With r2SCAN, we obtain for the L10 CuAu(102) surface (P4/mmm) a surface energy of 1.33 J/m².

Calculations on PtTeSe (C2/m) with r²SCAN+rVV10 yield a formation energy of -0.42 eV per atom.

Calculations on orthorhombic Ac1 O4 Ta1 (Cmc2₁) with r²SCAN+rVV10 yield a density of 9.29 g/cm³ and a cohesive energy of 7.51 eV/atom.

With r2SCAN, we obtain for orthorhombic Al4 C1 O4 (Cmc2₁) a net magnetic moment of 0.00 μB per atom.

Experiment gives ScAlO3 (Pnma) a volume of 9.30 Å³/atom (293 K, diffraction). With PBE, we obtain for orthorhombic perovskite ScAlO₃ (compare: mixture) a volume in PBE of 9.54 Å³ per atom and a formation energy in PBE of -3.232 eV per atom.

With HSE (33% exact exchange) defect energies in mass action, we obtain for AlSb (dopant: Ge, doping density: 10^20.7/cm³, growth: 900 °C at anion share 0) (remark: in holes, at the solubility limit) a log10 of the doping limit per cm³ of 19.94.

Calculations on Bi2UO6 (P-3m1) with r2SCAN yield a density of 9.99 g/cm³, an energy above competing phases of 22 meV/atom and a cohesive energy of 5.21 eV/atom.

As measured, K2 O6 P1 V1 (P21/c) has a volume of 16.20 Å³/atom (296 K, diffraction). With r2SCAN, we obtain for monoclinic K2 O6 P1 V1 (P2₁/c) a volume of 16.2 Å³ per atom.

With r²SCAN+rVV10, we obtain for the (0001) surface of GaZrS2 (R-3m) a work function of 3.58 eV.

With r2SCAN, we obtain for ThPd3 (Pm-3m) a volume of 18.5 Å³ per atom.

Calculations on AlAs with a thickness of 0.7 µm and a doping concentration of 1 × 10¹⁵ cm⁻³ with band-to-band tunnelling in the simulated diode, from HSE06-matched PBE bands (remark: an upper limit) yield a log10 of the tunnelling current at breakdown of -20 A/cm².

Calculations on tetragonal Cr1 O5 V1 (P4/n) with r²SCAN+U yield a net magnetic moment of 0.00 μB per atom.

With r2SCAN, we obtain for the trigonal Au2 Mg10 Pd9(0001) surface (P3̄) a surface energy of 1.33 J/m².

Experiment gives CdSiP2 (I-42d) a formation enthalpy of -108.8 kJ/mol. Calculations on CdSiP2 (I-42d) with r²SCAN+rVV10 yield a formation energy of -0.28 eV per atom.

Calculations on the hexagonal Er5 Pt3(101̄0) surface (P6₃/mcm) with r2SCAN yield a surface energy of 1.24 J/m².

Calculations on tetragonal F1 O4 Rb3 W1 (I4/mcm) with PBEsol yield a calculated band gap of 4.95 eV.

Calculations on tetragonal Cd3 O5 Si1 (P4/nmm) with HSE06 yield a calculated least direct gap of 2.54 eV.

With r²SCAN+rVV10, we obtain for BeGa2I4 (P21) a net magnetic moment of 0.00 μB per atom.

Calculations on S-doped (10^15.1 cm⁻³) CuI alloyed with 10% CuBr and grown at 200 °C with an anion share of 0.68 with VASP (PBEsol with hybrid band edges) yield a log10 of the holes per cm³ of 18.38, an acceptor level of 0.354 eV, a log10 of the compensating charge per cm³ of 16.75, a log10 of the solubility per cm³ of 16.55 and a supersaturation of -0.0685 eV.

As measured, BeS (F-43m) has a band gap of 5.5 eV. Calculations on B3 BeS with DD-RSH-CAM yield a calculated band gap by DD-RSH-CAM of 4.68 eV.

Calculations on rhombohedral La1 Pt4 Rb1 (R3̄m) with r²SCAN+rVV10 yield a volume of 20.2 Å³ per atom.

With r2SCAN, we obtain for tetragonal Ge2 Sb1 Se1 Ti2 (P4/nmm) a formation energy of -0.65 eV per atom.

Calculations on tetragonal Co1 Ga2 Ge1 La1 (I4mm) with r2SCAN yield a volume of 18.8 Å³ per atom.

Calculations on RhAl (B₂) with the Al-richness parameter set to 0.32 with VASP (PBEsol) yield a mean surface energy of 2.09 J/m², a share of the leading facets of 99.6 % and a spread of the work function of 17 meV.